| Crystal | Space group | Method | Superconducting temperature by anisotropic Eliashberg theory [K] | experiment |
|---|---|---|---|---|
| SrAg2Tl | Pmma | anisotropic Eliashberg theory in PBEsol | 0.0 | - |
| Ba<sub>2</sub>CuS<sub>2</sub>Cl<sub>2</sub> | I4/mmm | anisotropic Eliashberg theory in PBEsol | 0.0 | - |
| A15 Mo3Pt | Pm-3n | anisotropic Eliashberg theory in PBEsol | 9.2 | superconducting temperature = 4.56 K (A15) |
| BaPt | P6<sub>3</sub>/mmc | anisotropic Eliashberg theory in PBEsol | 0.0 | - |
| ThNb2Si2C | P4/mmm | anisotropic Eliashberg theory in PBEsol | 1.1 | - |
| CuCd | Pm-3m | anisotropic Eliashberg theory in PBEsol | 0.0 | - |
| Nb<sub>3</sub>Be<sub>2</sub> | P4/mbm | anisotropic Eliashberg theory in PBEsol | 5.9 | superconducting temperature = 2.3 K (tetragonal) |
| YZn<sub>5</sub> | P6/mmm | anisotropic Eliashberg theory in PBEsol | 0.4 | - |
| Ti<sub>3</sub>Ta<sub>2</sub>Sb | P4/mmm | anisotropic Eliashberg theory in PBEsol | 5.0 | - |
| AgAu<sub>3</sub>Bi<sub>2</sub> | R-3m | anisotropic Eliashberg theory in PBEsol | 0.5 | - |
| CaYTl<sub>2</sub> | Fm-3m | anisotropic Eliashberg theory in PBEsol | 0.6 | - |
| La<sub>2</sub>Au<sub>2</sub>Cd | P4/mbm | anisotropic Eliashberg theory in PBEsol | 0.8 | - |
| CaRhBN | P4/nmm | anisotropic Eliashberg theory in PBEsol | 1.7 | - |
| LiPd<sub>2</sub>CuH | P4/mmm | anisotropic Eliashberg theory in PBEsol | 1.3 | - |
| NbRh | P4/mmm | anisotropic Eliashberg theory in PBEsol | 5.8 | superconducting temperature = 3.76 K (L1_0) |
| BaPdH<sub>2</sub> | P4/mmm | anisotropic Eliashberg theory in PBEsol | 1.3 | - |
| Pt<sub>3</sub>Bi<sub>2</sub> | R-3m | anisotropic Eliashberg theory in PBEsol | 0.0 | - |
| NaSn<sub>2</sub>As<sub>2</sub> | R-3m | anisotropic Eliashberg theory in PBEsol | 1.8 | superconducting temperature = 1.3 K (by resistivity and specific heat, on single crystals) |
| LaIrGa | I4<sub>1</sub>md | anisotropic Eliashberg theory in PBEsol | 3.2 | - |
| LuGa<sub>3</sub> | Pm-3m | anisotropic Eliashberg theory in PBEsol | 1.5 | superconducting temperature = 2.3 K |
| ordered Mg<sub>1.5</sub>Hg<sub>0.5</sub>Pt | P4/mmm | anisotropic Eliashberg theory in PBEsol | 0.0 | - |
| CaBeGe | P-6m2 | anisotropic Eliashberg theory in PBEsol | 1.0 | - |
| LaIrP | I4<sub>1</sub>md | anisotropic Eliashberg theory in PBEsol | 6.0 | superconducting temperature = 5.3 K |
| Ni<sub>5</sub>GaAs | P4/mmm | anisotropic Eliashberg theory in PBEsol | 0.0 | - |